Simulation summary

crystal  symmetry  system  measured  functional  remark  result
orthorhombic GaY4As5  Imm2, No. 44  -  -  HSE06  -  calculated energy band gap 1.90 eV
tetragonal AlLa2SrN  P4/mmm, No. 123  -  -  r²SCAN+D4  -  electronic DOS in a window of about ±0.2 eV centered on the Fermi energy 0.525 states/eV per atom
orthorhombic GaAg2Y2  Cmmm, No. 65  -  -  r2SCAN  -  electronic DOS in a window of about ±0.2 eV centered on the Fermi energy 0.617 states/eV per atom
tetragonal BaCsP  P4/nmm, No. 129  -  -  r2SCAN  -  ΔH_f -0.85 eV atom⁻¹
tetragonal Sr4TeSe3  P4/mmm, No. 123  -  -  GW (G0W0@HSE06)  -  calculated lowest direct band-gap energy E_dir 3.614 eV
chalcopyrite MgSiP2  I-42d  -  -  r²SCAN+D3(BJ)-ATM  -  ΔH_f -0.53 eV atom⁻¹
Ca2Zn4AlGa3  C222  -  -  PBEsol  -  ΔH_f -0.33 eV atom⁻¹
tetragonal In2Cu3Ti  P4/mmm, No. 123  -  -  MACE-MPA-0 (machine-learned potential)  -  wavenumber of the lowest-lying optical phonon at the Brillouin zone centre (negative if imaginary) 60.89 cm^-1
cubic AlRuBa2O6  Fm-3m, No. 225  sheared by +4.5% between the [110] and [001] axes  -  r²SCAN+SOC  not the ground state  magnetic moment 0.30 μB/atom
Ba2Ag  R-3m  -  -  HSEsol  -  calculated energy band gap 0.00 eV
tetragonal CaAgSbO4  I-4, No. 82  -  -  PBEsol  -  compression modulus 38 GPa
tetragonal LiBSe2  I-42d, No. 122  3 GPa  -  r2SCAN  -  ε(0) 7.6
cubic ZrNH  F-43m, No. 216  -  -  PET-OMAD-S (machine-learned potential)  -  volume per atom 10.2 Å³ per atom
Zn2Sn2S3Se  Cm  -  -  SevenNet-l3i5 (machine-learned potential)  -  ΔH_f -0.52 eV atom⁻¹
Cu2HgPbS4  I-42m  -  -  r2SCAN  without LO-TO splitting  top zone-centre optical mode 296 cm^-1
B20 AlPt  P213, No. 198  +0.8% (111) biaxial strain  unstrained AlPt (P213): band gap = 0 eV (a metal, no gap)  r2SCAN  -  calculated energy band gap 0.00 eV